Simulation summary

| compound | space group | case | method | remark | formation energy [eV per atom] | experimental value |
|---|---|---|---|---|---|---|
| Cd4Zn2Se3S3 | Pm | (1,1) superlattice | PBE+D3(BJ) | doubtful: it includes the strain energy of another functional's geometry | -0.6 | - |
| Al2GaP2As | Imm2 | - | GGA-PBE | - | -0.5 | - |
| MgScAu6 | P-6m2 | 1 + 1 superlattice | GGA-PBE | - | -0.5 | - |
| MgCdHgTe3 | Imm2 | - | PET-OMAD-S (machine-learned potential) | - | -0.4 | - |
| cesium cadmium bromide | P63/mmc | - | GGA-PBEsol | - | -1.4 | formation enthalpy = -743 kJ/mol (powder, 298.1 K, solution calorimetry) |
| Ba2AsPBr2 | P1 | (1,1) superlattice | WC | doubtful: it includes the strain energy of another functional's geometry | -1.1 | - |
| zinc-blende AlAs | F-43m | - | PET-OMAD-S (machine-learned potential) | - | -0.4 | formation enthalpy = -116.3 kJ/mol (298.15 K) |
| Hf2Co4SiGe | P4/mmm | (1,1) superlattice | r²SCAN | doubtful: it includes the strain energy of another functional's geometry | -0.2 | - |
| TaWSi2C4 | I-4 | (1,1) superlattice | GGA-PBEsol | - | 0.3 | - |
| matlockite-type BaFBr | P4/nmm | - | GGA-PBEsol | - | -3.2 | - |
| SnPbCSi | Pm | (4,4) superlattice | PET-OMAD-S (machine-learned potential) | - | 0.9 | - |
| HfZrCoP | P-1 | (2,2) superlattice | GGA-PBEsol | doubtful: it includes the strain energy of another functional's geometry | -1.0 | - |
| Hf3Zr3AlSn | R3 | (1,1) superlattice | GGA-PBEsol | - | -0.3 | - |
| SnGe3Te2Se2 | R3m | (2,2) superlattice | GGA-PBEsol | - | -0.2 | - |
| TiTaNbC3 | P3m1 | - | GGA-PBEsol | - | -0.8 | - |
| InBSb2 | P-4m2 | - | r2SCAN+D3(BJ) | doubtful: it includes the strain energy of another functional's geometry | 0.3 | - |
| antiperovskite Mn3GaC | - | - | r²SCAN | doubtful: it includes the strain energy of another functional's geometry | 0.0 | - |
| Cd2STe | P3m1 | - | PET-MAD-S 1.6 (machine-learned potential) | - | -0.7 | - |
| In2AlN3 | P3m1 | - | rSCAN | doubtful: it includes the strain energy of another functional's geometry | -0.5 | - |
| CuAgIn2S4 | P-4m2 | (1,1) superlattice | MACE-MPA-0+D3(BJ) (machine-learned potential) | - | -0.5 | - |
| LaCeBr6 | P-6 | - | GGA-PBEsol | doubtful: it includes the strain energy of another functional's geometry | -2.1 | - |
| Ni2Cu2AlIn | P3m1 | (1,1) superlattice | PET-OMat-S (machine-learned potential) | - | 0.1 | - |
| NiClBr | - | sheet | MACE-MPA-0+D3(BJ) (machine-learned potential) | - | -0.6 | - |
| HfTiSiGe | Pmmm | (1,1) superlattice | GGA-PBEsol | - | -0.5 | - |